{"formula": "NiFeO3", "sg": "P-1", "xc": "r2SCAN+U", "volume per atom [Å³/atom]": 9.7}
{"formula": "Pb2ZnWO6", "sg": "Imm2", "xc": "r2SCANh", "volume per atom [Å³/atom]": 13.9}
{"formula": "LaZrAs", "sg": "I4/mmm", "xc": "r2SCAN+rVV10", "volume per atom [Å³/atom]": 24.7}
{"formula": "Rb2Pb2O3", "sg": "I2_13", "xc": "r2SCAN+rVV10", "volume per atom [Å³/atom]": 23.2}
{"formula": "Ba2Ce2Mg2N5", "sg": "P-3m1", "xc": "DFT-r2SCAN", "volume per atom [Å³/atom]": 16.9}
{"formula": "Sc8Ru3Rh4", "sg": "Pm-3m", "xc": "DFT-r2SCAN", "volume per atom [Å³/atom]": 17.4}
{"formula": "Ge2H2O3", "sg": "R-3", "xc": "r2SCAN+D4", "volume per atom [Å³/atom]": 13.8}
{"formula": "ScPtAu", "sg": "I4mm", "xc": "DFT-r2SCAN", "volume per atom [Å³/atom]": 17.7}
{"formula": "NaSc2InSe4", "sg": "C2/m", "xc": "HSEsol", "volume per atom [Å³/atom]": 23.7}
{"formula": "RbPbF3", "sg": "Pnma", "xc": "DFT-r2SCAN", "volume per atom [Å³/atom]": 19.5}
{"formula": "MgV2O4", "sg": "P2_1/c", "xc": "PBE+U", "volume per atom [Å³/atom]": 10.7, "measured": "MgV2O4 (Fd-3m): volume 10.66 Å³/atom (diffraction)"}
{"formula": "Mn4FeSb5", "sg": "C222_1", "xc": "DFT-r2SCAN", "volume per atom [Å³/atom]": 21.1}
{"formula": "K2ZnGeTe4", "sg": "C2", "xc": "DFT-r2SCAN", "volume per atom [Å³/atom]": 36.2}
{"formula": "U2NiP2", "sg": "P63/mmc", "xc": "DFT-r2SCAN", "volume per atom [Å³/atom]": 19.2}
{"formula": "CoRuF6", "sg": "P-1", "xc": "r2SCAN+U", "volume per atom [Å³/atom]": 12.5}
{"formula": "CaFeAs2", "sg": "P4/nmm", "xc": "DFT-r2SCAN", "volume per atom [Å³/atom]": 20.0}
{"formula": "Ba2OTe", "sg": "P4/nmm", "xc": "r2SCAN+rVV10", "volume per atom [Å³/atom]": 31.7, "measured": "volume 31.49 Å³/atom (200 K, diffraction)"}
{"formula": "2H-WTe2", "sg": "P63/mmc", "xc": "r2SCAN+D4", "volume per atom [Å³/atom]": 28.4}
{"formula": "CsAgNiF6", "sg": "Imma", "xc": "r2SCAN+U", "volume per atom [Å³/atom]": 16.4}
{"formula": "NaCaSbTe3", "sg": "Cm", "xc": "r2SCAN+rVV10", "volume per atom [Å³/atom]": 31.9}
{"formula": "CaBeF4", "sg": "I41/amd", "xc": "DFT-PBE", "volume per atom [Å³/atom]": 12.5}
{"formula": "CaNiBi", "sg": "Pnma", "case": "no spin", "xc": "DFT-r2SCAN", "volume per atom [Å³/atom]": 22.0}
{"formula": "NbB3", "sg": "C2/m", "xc": "DFT-r2SCAN", "volume per atom [Å³/atom]": 8.7}
{"formula": "K2CaY2Se5", "sg": "R3m", "xc": "r2SCAN+rVV10", "volume per atom [Å³/atom]": 28.3}
{"formula": "Zr2CS", "sg": "R3m", "xc": "DFT-r2SCAN", "volume per atom [Å³/atom]": 15.5, "measured": "Zr2CS (P63/mmc): volume 15.12 Å³/atom (diffraction)"}
{"formula": "SnB2O3F2", "sg": "P31m", "xc": "DFT-PBE", "volume per atom [Å³/atom]": 11.2}
{"formula": "copper(I) chloride (CuCl)", "sg": "P4_2/ncm", "case": "no spin", "xc": "r2SCAN+rVV10", "volume per atom [Å³/atom]": 20.9, "measured": "CuCl (P63mc): volume 21.25 Å³/atom (diffraction)"}
{"formula": "barium nitride (Ba3N2)", "sg": "R-3m", "xc": "rev-vdW-DF2", "volume per atom [Å³/atom]": 28.7}
{"formula": "LiLa4B3N6", "sg": "Im-3m", "xc": "DFT-PBE", "volume per atom [Å³/atom]": 14.4}
{"formula": "ZrTaIr2", "sg": "P4/mmm", "xc": "DFT-PBE", "volume per atom [Å³/atom]": 17.0}
{"formula": "MnRhIr2O5F3", "sg": "Pmn2_1", "xc": "r2SCAN+U", "volume per atom [Å³/atom]": 11.3}
{"formula": "MnO(SO4)·H2O", "sg": "C2/m", "xc": "DFT-r2SCAN", "volume per atom [Å³/atom]": 10.6}